According to PBE+U, Li4BiNi3O8 (lithium bismuth nickel oxide) (R-3m) has a net magnetic moment μ of 0.3 μB/atom.

According to LDA, MnVO4 (manganese vanadium oxide) (Cmcm) (+3% uniaxial strain along [100]) has a net magnetic moment μ of 0.3 μB/atom.

According to r2SCAN, Mn3AgO4 (manganese silver oxide) (R-3c) has a net magnetic moment μ of 0.0 μB/atom.

At the r2SCAN level, MoVS4 (P-6m2) shows a net magnetic moment μ of 0.2 μB/atom.

At the PBEsol level, a freestanding sheet of IrMoS4 (iridium molybdenum sulfide) shows a net magnetic moment μ of 0.2 μB/atom.

At the PBEsol level, La3FeAl2O9 (lanthanum iron aluminum oxide) (P4/mmm) (+0.8% biaxial strain in the (001) plane) shows a net magnetic moment μ of 0.2 μB/atom.

At the PBEsol level, intermetallic VAg3 (Pm-3m) (+1% uniaxial strain along [111], other dimensions held) shows a net magnetic moment μ of 0.9 μB/atom.

According to PBEsol, intermetallic CoNi7Al8 (Pmmm) (+1% biaxial strain in the (001) plane, other dimensions held) has a net magnetic moment μ of 0.0 μB/atom.

At the PBEsol level, MnWSb2 (P-3m1) (at 1.5 GPa) (remark: doubtful: it relaxed to a cell whose proportions differ from the given one's by over 8%) shows a net magnetic moment μ of 0.0 μB/atom.

At the PBE level, Pt3Fe (Pm-3m) (on the lattice of Ni3Fe) shows a net magnetic moment μ of 0.8 μB/atom. Measurements on unstrained Fe0.25Pt0.75 (alloy, Fm-3m) find a saturation moment per atom of 0.94 μB (4.2 K, magnetization).

According to PBE+rVV10L, Hf2CrN3 (P-3m1) (+4.5% biaxial strain in the (0001) plane) has a net magnetic moment μ of 0.2 μB/atom.

According to rev-vdW-DF2, CoCuTe3 (cobalt copper telluride) (C2/m) (+2% biaxial strain in the (001) plane) has a net magnetic moment μ of 0.1 μB/atom.